Ba2GeS4 (Pnma): theory against experiment

### Density
| source | value | notes |
|---|---|---|
| measured | 4.15 g/cm³ | orthorhombic |
| measured | 4.185 g/cm³ | orthorhombic, calculated from X-ray cell |
| measured | 4.19 g/cm³ | orthorhombic, calculated from X-ray cell |
| r2SCAN+rVV10 | 4.2 g/cm³ | calculated |
| r2SCANh | 4.1 g/cm³ | calculated |
| DFT (r2SCAN) | 4.1 g/cm³ | calculated |

### Volume
| source | value | notes |
|---|---|---|
| measured | 26.92 Å³/atom | diffraction |
| r2SCANh | 27.47 Å³/atom | calculated |
| r2SCAN+rVV10 | 26.85 Å³/atom | calculated |
| DFT (r2SCAN) | 27.54 Å³/atom | calculated |